With the study of a defect (r²SCAN, against HSE06's band edges, with one trapped carrier's self-interaction removed), we obtain for Be on Al's site in Sr8Al12SnO24 in Pm-3m a dopant's formation energy in mid-gap of 1.32 eV. Calculations on a (110) slab of SbO(PO₄) in No. 15 with r²SCAN+rVV10 yield an ionization potential of 9.34 eV. With HSE06+D3, we obtain for RbCaAs in No. 129 a calculated least direct gap of 2.48 eV, a calculated band gap with spin-orbit coupling of 2.31 eV, a density of 3.39 g/cm³ and an energy above competing phases of -67 meV/atom. With r²SCAN+rVV10, we obtain for CsNi6Ir3In8Sb2 in R-3m a net moment of 0.00 μB per atom. With r²SCAN+rVV10, we obtain for CuScS₂ in No. 164 an energy of formation of -1.41 eV per atom. Calculations on CsRh₄Pd₄Zn₂As₄ in No. 123 with optB86b-vdW yield a surface energy of the lowest termination of the easiest face of 0.45 J/m² and a work function of the lowest termination of the easiest face of 1.27 eV. With r²SCAN+U, we obtain for Na11V4O16 in Pm (remark: the magnetic order is undecided) a net moment of 0.03 μB per atom. With r²SCAN, we obtain for a (331) slab of ScCo₂Sb in No. 225 a surface energy of 1.77 J/m². With r²SCAN, we obtain for LaV₂N₄ in No. 63 a volume of 10.9 Å³ per atom. With r²SCAN, we obtain for La3Ti20N30 in P2/m an energy of formation of -1.64 eV per atom. With HSE06, as a correction to r²SCAN+rVV10, we obtain for a (100) slab of PbMnF₈ in No. 12 an ionisation energy by HSE06 of 11.49 eV and an electron affinity by HSE06 at the most stable face of 7.37 eV. Calculations on HgW₁₈S₃₅ in No. 156 with vdW-DF3-opt2 yield an energy of formation of -0.83 eV per atom. Calculations on La2AlRhO6 in Pmc21 with r²SCAN yield a calculated band gap of 1.28 eV. Calculations on Ta₂Au₂C in No. 164 with r²SCAN yield a volume of 15.5 Å³ per atom. With HSE06+D3, we obtain for T2-MgAl₂C₂ a net moment of 0.00 μB per atom. Calculations on a (100) slab of SrNiIn₄ in No. 63 (ISPIN = 1) with r²SCAN yield a surface energy of 0.81 J/m². With r²SCAN, we obtain for IrIn in No. 63 a density of 14.48 g/cm³, an energy above competing phases of 174 meV/atom, a cohesive energy of 4.80 eV/atom and a states at Fermi level of 0.50 per eV per atom. Calculations on BeNiF₆ in No. 61 with r²SCAN+rVV10 yield a net moment of 0.00 μB per atom. Calculations on Tb₂C₂Te in No. 15 with r²SCAN yield a shear modulus of 39 GPa and a Young's modulus of 101 GPa. With r²SCAN, we obtain for the (011) surface of Be8Ge8P15N in P1 (remark: may be polar) a surface energy of 1.18 J/m². With r²SCAN+rVV10, we obtain for Mg₁₈GeSe₆S₁₃ in No. 146 a density of 3.31 g/cm³, an energy above competing phases of 30 meV/atom and a cohesive energy of 3.98 eV/atom. With r²SCAN, we obtain for TaMo2O6 in P42/mnm a density of 7.50 g/cm³, an energy above competing phases of 56 meV/atom, a cohesive energy of 6.41 eV/atom and a states at Fermi level of 0.04 per eV per atom. Calculations on Li₁₁AuMo₆O₂₄ in No. 1 with HSE yield a calculated band gap of 4.52 eV. Calculations on TbY₂Ni₆B₆C₃ in No. 139 with r²SCAN yield a shear modulus of 82 GPa and a Young's modulus of 215 GPa. Calculations on a (31̄2̄4) slab of SrSc₆Hf₇N₁₄ in No. 148 with r²SCAN yield a work function of 1.68 eV. Calculations on monoclinic CuO with r²SCAN+U+rVV10 yield a calculated least direct gap of 1.45 eV. Experimentally, NiV2O6 (P-1) has a volume of 10.88 Å³/atom (diffraction). Calculations on NiV₂O₆ in No. 51 with HSE yield a volume of 13.0 Å³ per atom. Calculations on Fe10Ga4Te3 in P63/m with r²SCAN yield a net moment of 1.51 μB per atom. Calculations on Cs3Pd6Se8 in Amm2 with r²SCAN yield a bulk modulus of 17 GPa. With r²SCAN, we obtain for ScBeAlSiC₃ in No. 186 a net moment of 0.00 μB per atom. Calculations on MoTeSe in No. 12 with HSE yield a calculated band gap of 0.00 eV. With r²SCAN, we obtain for Ba₂ZnTeF₄ in No. 6 a net moment of 0.00 μB per atom.